According to optB88-vdW, hexagonal diamond elemental silicon (remark: without LO-TO splitting) has a maximum zone-center phonon frequency (no LO-TO splitting) of 502 cm^-1. In the lab, it shows a highest zone-centre phonon of 516 cm⁻¹ (4-layer polytype, powder, Raman at room temperature).
At the hybrid DFT (HSE06) level, monoclinic PbCdTe₂ (C2/m) ((001) plane strained biaxially by -1%) shows a calculated band gap of 0.4 eV.
At the DFT (r2SCAN) level, monoclinic Sr₂NiP₂O₈ (C2/m) shows a maximum site-projected spin moment of 1.700 μB.
At the GW (G0W0 from PBE) level, cristobalite-type boron arsenate (I4̄) shows a calculated band gap of 7.1 eV.
According to DFT-PBEsol, trigonal TaNb₂TiCo₈ (P3m1) (remark: doubtful) has a volume of 12 Å³ per atom.
According to DFT-PBE, Ba2ZrPbO6 (P4/mmm) (+2.4% biaxial strain in the (001) plane) has a calculated band gap of 0.2 eV.
At the r2SCAN+rVV10 level, monoclinic manganese thiophosphate (MnPS₃) (C2/m) ([010] axis strained uniaxially by +1.5%) shows a volume of 21 Å³ per atom.
At the MACE-MPA-0 (machine-learned potential) level, trigonal Mg₂CdZn₃O₆ (P3m1) shows a formation enthalpy of -1.8 eV/atom.
According to DFT-PBEsol, trigonal TiNb₄VN₆ (P3m1) has a density of states within about 0.4 eV of the Fermi energy of 0.534 states/eV per atom.
At the PW91 level, cubic titanium orthosilicate (TiSiO₄) (F4̄3m) (applied [110]–[001] shear of +2.4%) (remark: doubtful) shows a hole eff. mass (directional harmonic avg.) of 1.580 m₀.
At the DFT (LDA) level, orthorhombic SnSi₂ (Imm2) shows a frequency of the lowest Γ-point optical mode (negative values denote imaginary frequencies) of 73.24 cm^-1.
According to PET-OMat-S (machine-learned potential), tetragonal NbNiCuAl (P4mm) has a C44 of 113.9 GPa, a ν (Hill average) of 0.314, a longitudinal sound velocity vl (polycrystalline) of 5.802 km/s, a shear sound speed (polycrystalline) of 3.019 km/s and a Debye temperature ΘD from the average sound velocity of 421.2 K.